Crystal & Space group & System & Theory & Remark & Result & measured \\
\hline
ScAuAg & I4mm & under uniaxial strain of +2% in the [110] direction & r2SCAN meta-GGA & - & density of states within about 0.2 eV of the Fermi level 0.357 states/eV per atom; mean Fermi velocity 5.705 10⁵ m/s; energy relative to the unstrained cell 3.883 meV/atom; uniaxial stress, positive in tension 3.433 GPa & - \\
CaNi2Ga & R-3m & - & PET-OMat-S (machine-learned potential) & - & lowest optical phonon at the zone centre (negative if imaginary) 102.5 cm⁻¹ & - \\
B2 RhIn & - & - & optB88-vdW & - & volume 17.2 Å³ per atom & volume = 16.32 Å³/atom (diffraction) \\
In2AgZn & P4mm & - & HISS & doubtful & mean Fermi velocity 12.86 10⁵ m/s & - \\
TaW2Si6 & C222 & - & DFT (PBEsol) & - & elastic Debye temperature 563.7 K & - \\
Hf3Rh & Fm-3m & - & r2SCAN meta-GGA & - & volume 18.9 Å³ per atom & - \\
GeTiO4 & Pmc21 & - & r2SCAN meta-GGA & - & lowest optical phonon at the zone centre (negative if imaginary) 92.84 cm⁻¹; mean lattice thermal conductivity at 300 K 9.022 W/(m K); mean lattice thermal conductivity at 300 K with a single isotope of each element 9.088 W/(m K) & - \\
ZnAl2SnAs4 & I-42m & - & DFT-LDA & - & formation energy -0.31 eV per atom & - \\
cubic BaCrO3 & - & - & r2SCAN meta-GGA & not the ground state & density of states within about 0.2 eV of the Fermi level 0.690 states/eV per atom; spin polarisation near the Fermi level 100 %; largest spin moment on one atom 1.901 μB & - \\
ordered ZnS0.75Te0.25 & P3m1 & - & Stillinger-Weber (force field) & - & bulk modulus 107 GPa & - \\
La5YAl2C2 & I4/mmm & - & PET-OMat-S (machine-learned potential) & - & shear modulus (Hill average) 38.21 GPa; Young's modulus (Hill average) 93.83 GPa; highest zone-centre vibration of the computed cell 403.8 cm⁻¹; Poisson's ratio (Hill average) 0.228; longitudinal speed of sound in a polycrystal 4.548 km/s; transverse speed of sound in a polycrystal 2.700 km/s & - \\
Ca2AuGa3 & Cm & -2.4% uniaxial strain along [001] & HSE06 hybrid DFT & - & density of states within about 0.2 eV of the Fermi level 0.289 states/eV per atom; energy relative to the unstrained cell 3.333 meV/atom; uniaxial stress, positive in tension -2.217 GPa & - \\